Within AM05, Mg₃Zn₄O₇ (R3m) ((0001) plane strained biaxially by +3%) is found to have a computed band-gap energy of 1.4 eV.

Within DD-RSH-CAM, Ta3NbN4O4 (P1) is found to have a computed band-gap energy of 3.3 eV.

Within EV93, Ca4Pt2FeNiN2 (I4/mmm) (-1.6% biaxial strain in the (001) plane) is found to have a computed band-gap energy of 0.0 eV.

Within HSE06, ordered Hf₀.₅Ti₀.₅W₂ (F4̄3m) is found to have a computed band-gap energy of 0.0 eV.

Al₃AsSb₂ (P3m1) (P = 0.5 GPa) was studied in TPSS, where its computed band-gap energy equals 0.6 eV.

Cs4K3RbTe4 (P-43m) was studied in HSE06, where its computed band-gap energy equals 2.6 eV.

Within r2SCAN+D3(BJ), Cd4MgS4Se (R3m) (+0.8% biaxial strain in the (11-20) plane) is found to have a computed band-gap energy of 1.3 eV.

Within HSE06, ordered BeS₀.₅Te₀.₅ (I4̄2d) is found to have a computed band-gap energy of 3.0 eV.

Within HSE06, CaScZn₄ (F4̄3m) is found to have a computed band-gap energy of 0.0 eV.

Within PBEsol+D3, zinc-blende MgSe (F-43m) (+1.5% biaxial strain in the (111) plane) is found to have a computed band-gap energy of 2.5 eV. Experimentally, unstrained MgSe (zinc blende, F-43m) has a band gap of 4.05 eV (300 K).

Within evGW0@PBEsol, zinc telluride (F4̄3m) is found to have a computed band-gap energy of 2.3 eV. Experiment gives ZnTe (F-43m) a band gap of 2.26 eV (cubic, 300 K).

titanium trisulphide (Cmcm) was studied in r2SCAN+D3(BJ), where its computed band-gap energy equals 0.4 eV. When TiS3 (P21/m) is measured, the band gap is 1.0 eV.